Compound  Symmetry  Case  Method  Remark  Result  experiment
ZrSiO4  F-43m  -  optB88-vdW  -  formation energy per atom -3.07 eV per atom  ZrSiO4 (zircon, I41/amd): formation enthalpy = -486 kcal/mol (298 K)
CsZnFeF6  Imma  -  PBE+U  -  cell length a 7.414 angstrom; lattice parameter b 7.549 angstrom; cell length c 10.65 angstrom  -
Ba2BiNbO6  Pmm2  -  SevenNet-l3i5 (machine-learned potential)  without LO-TO splitting  ω_max(Γ) 728 cm^-1  -
K2TaNbO6  Pm  -  DFT (PBEsol)  -  effective mass of electrons 0.46 m0  -
A15 Nb3Sn  Pm-3n  -  PET-OMAD-S (machine-learned potential)  -  volume 18.2 Å^3/atom  volume = 18.49 Å³/atom (diffraction)
Mg4SSeTe2  P3m1  -  DFT (PBE)  -  total (electronic + ionic) dielectric constant 8.0  -
CaPbZr2O6  Amm2  at a pressure of 8 GPa  DFT (PBEsol)  -  harmonic average of the effective mass of holes over crystal directions 0.531 m0  -
BaCuHfO4  I4mm  at a pressure of 8 GPa  CHGNet 0.3.0 (machine-learned potential)  -  volume 13.1 Å^3/atom  -
double perovskite LiSr2ReO6  Fm-3m  +1% uniaxial strain parallel to [111]  DFT (PBEsol)  -  E_strain 0.600 meV per atom; σ (uniaxial, tension positive) 1.667 GPa  -
SmSI-type HfNCl  -  biaxially strained by +1.6% in the (0001) plane  PBE+D3(BJ)  -  volume 17.3 Å^3/atom  -
AsSbSe3  -  sheet  DFT (PBEsol)  -  mean nearest-neighbour distance 2.717 angstrom; vertical distance between the top and bottom atoms 6.629 angstrom; cell length a 3.862 angstrom; avg. NN distance at the As site (6 neighbors) 2.717 angstrom  -
CdHgSTe  P3m1  +2% biaxial strain in the (0001) plane, other dimensions held  PET-OMat-S (machine-learned potential)  -  lowest ω_opt(Γ) (< 0 if imaginary) 19.95 cm^-1  -
MoSSe  -  nanosheet  DFT (PBEsol)  doubtful  ionisation energy 5.31 eV  -
TiSi  Cmmm  biaxially strained by +2.25% in the (001) plane  DFT (PBE)  -  lowest ω_opt(Γ) (< 0 if imaginary) 121.8 cm^-1  -
Sn2ZrHfO6  Pmm2  using the Ge2ZrHfO6 cell parameters  r2SCAN meta-GGA  -  mean nearest-neighbour distance 2.078 angstrom; avg. NN distance at the Sn site (4 neighbors) 2.418 angstrom  -
CuCdO2  P3m1  -  MACE-MPA-0 (machine-learned potential)  without LO-TO splitting  ω_max(Γ) 465 cm^-1  -
In4Ga2PSb5  P3m1  -  PET-OMAD-S (machine-learned potential)  -  bulk elastic modulus 45 GPa  -
Ba2ZrSnO6  Fm-3m  -  DFT (PBEsol)  -  crystallographic density Dx 6.742 g cm⁻³; mean nearest-neighbour distance 2.244 angstrom; cell length a 8.301 angstrom; avg. NN distance at the Zr site (6 neighbors) 2.081 angstrom  -
PbHgSeTe  P3m1  -  MACE-MPA-0 (machine-learned potential)  -  volume 38.9 Å^3/atom  -
RuGe2  Cmce  +2% biaxial strain in the (001) plane  BLYP  -  mean density of states in a window of roughly ±0.4 eV centred on EF 0.691 states/eV per atom; E_strain 5.440 meV per atom; half-trace of the in-plane stress tensor (compression negative) 2.204 GPa  -
HfTaN2  P-6m2  -  PET-OMAD-S (machine-learned potential)  -  volume 10.9 Å^3/atom  -
HgIn  R-3m  -  DFT (PBEsol)  -  cell length a 3.570 angstrom; cell length c 13.25 angstrom; crystallographic density Dx 10.74 g cm⁻³; mean nearest-neighbour distance 3.021 angstrom  a = 3.592, c = 13.072 Å (diffraction)
CuMnSb  I-4m2  -  SevenNet-0 (machine-learned potential)  -  volume 19.0 Å^3/atom  -
VCoNiSi3  R3m  -  BLYP  -  mean density of states in a window of roughly ±0.4 eV centred on EF 0.582 states/eV per atom  -
TaNb3P4  C2  +2.25% uniaxial strain parallel to [100]  r2SCAN meta-GGA  -  E_strain 9.192 meV per atom; σ (uniaxial, tension positive) 8.258 GPa  -
Mg3Ag2Te4  P-43m  -  PBE+D3(BJ)  -  volume 30.9 Å^3/atom  -
MnSe  P6_3mc  -  RPBE  not the ground state  theoretical band gap 0.38 eV  MnSe (P63mc): band gap = 3.5 eV (nanostructure, optical gap)
antifluorite Mg2Pb  -  +2% axial strain along [110] at fixed cross-section  r²SCAN+D3(BJ)  -  mean density of states in a window of roughly ±0.2 eV centred on EF 0.043 states/eV per atom; E_strain 2.617 meV per atom; σ (uniaxial, tension positive) 1.552 GPa  -
Ga2TeSe  P-6m2  P-6m2 order with 5% unlike pairs  DFT-LDA  doubtful: it includes the strain energy of another functional's geometry  total energy minus that of the P-6m2 configuration in which 30% of pairs are unlike -0.199 meV per atom  -
CaCH2Se3Cl  C2/m  -  SevenNet-0 (machine-learned potential)  -  volume 21.1 Å^3/atom  -
FePd  P3m1  -  MEAM (force field)  -  lowest ω_opt(Γ) (< 0 if imaginary) 61.64 cm^-1  -
Ni4AgPdSn2  R3m  -  PET-OMat-S (machine-learned potential)  -  volume 14.7 Å^3/atom  -